Computed values

crystal, symmetry, case, expt., theory, remark, result
ordered Cd0.5Zn0.5S0.75Se0.25, "R3m, No. 160", "ε_[0001] = -1.5%, uniaxial", -, r²SCAN+D3(BJ), -, computed smallest direct gap 1.062 eV
ordered Hf0.25Zr0.75O2, "I-42m, No. 121", under an applied pressure of 12 GPa, -, DFT-PBEsol, -, computed smallest direct gap 4.015 eV
Cs2CoSiO4, "Cmc21, No. 36", ferromagnetic order, "Cs2CoSiO4 (Cmc21): a = 5.825, b = 12.433, c = 8.157 Å (diffraction, on the paper's own axes)", DFT-PBEsol, -, lattice constant a 5.780 Å; lattice constant b 12.34 Å; lattice constant c 8.074 Å; density 4.809 g/cm³; mean distance to the nearest neighbour 2.020 Å
gamma-WO3, -, "ε_[100] = -1%, uniaxial", "unstrained WO3 (P21/c): electron mass = 0.9 m_e (298 K, approximate value)", DFT-PBE, "doubtful: the cells may differ in a second way, such as a distortion that only some of them made, so their differences needn't come from the stated change", mean electron effective mass 0.42 m_e
Pb2BiTaO6, R-3, -2% uniaxial strain along [11-20], -, DFT-PBE, -, volume 15.5 Å³/atom
HfZrMo2O8, P2/m, -, -, DFT-r2SCAN, -, net magnetic moment 0.33 μB/atom
LiBiS3 (lithium bismuth sulfide), "R-3c, No. 167", -, -, r²SCAN+D4, doubtful: it includes the strain energy of another functional's geometry, formation energy -0.27 eV/atom
SnCo3O4 (tin cobalt oxide), "P3m1, No. 156", -, -, DFT-PBEsol, -, volume 12.5 Å³/atom